Calculated properties

formula	symmetry	system	measured	functional	remark	result
tetragonal AgCuAl<sub>2</sub>Se<sub>4</sub>	I-4	-	-	r²SCAN	-	calculated bandgap 1.48 eV
trigonal CdPbSSe	P3m1	-	-	PET-OMat-S (machine-learned potential)	-	atomic volume 32.4 Å^3/atom
cubic ScZrRuFe	F-43m	-2.25% biaxial strain in the (001) plane	-	GGA-PBEsol	without LO-TO splitting	highest Γ-point phonon frequency 282 cm-1
hexagonal AgTi	P-6m2	-	AgTi (P4/mmm): volume = 17.17 Å³/atom (diffraction)	r²SCAN	-	atomic volume 17.3 Å^3/atom
tetragonal Pd<sub>4</sub>Ni	I4/mmm	-2% uniaxial strain along [110]	-	HSE	-	net magnetization 0.50 Bohr magnetons per atom
cubic Mg<sub>2</sub>GeO<sub>4</sub>	Fd-3m	-	-	r²SCAN	-	lattice thermal conductivity at 300 K, averaged over x, y and z 36.14 W/(m·K); mean κ<sub>lat</sub> of the monoisotopic crystal at T = 300 K 37.81 W/(m·K)
Cs2SrMg2S4	C2/m	-	-	HSE	-	lowest optical-branch frequency at the BZ center (negative for an imaginary mode) 35.86 cm-1
orthorhombic ordered Pb<sub>2</sub>Ge<sub>1.5</sub>Si<sub>1.5</sub>	Imm2	on the lattice of Sn4Ge3Si3	-	HSE	-	calculated bandgap 0.00 eV
Ti3Sn	Cmcm	-	-	r²SCAN	-	heat of formation -0.33 eV atom⁻¹
trigonal SrMgCu<sub>2</sub>As<sub>2</sub>	P-3m1	-	-	r²SCAN	-	lowest optical-branch frequency at the BZ center (negative for an imaginary mode) 60.05 cm-1
hexagonal TiPtSi	P-62m	-	-	PET-OMAD-S (machine-learned potential)	-	bulk modulus B 187 GPa
rhombohedral SrMgNBr	R-3m	-	-	PET-MAD-S 1.6+D3(BJ) (machine-learned potential)	-	atomic volume 19.3 Å^3/atom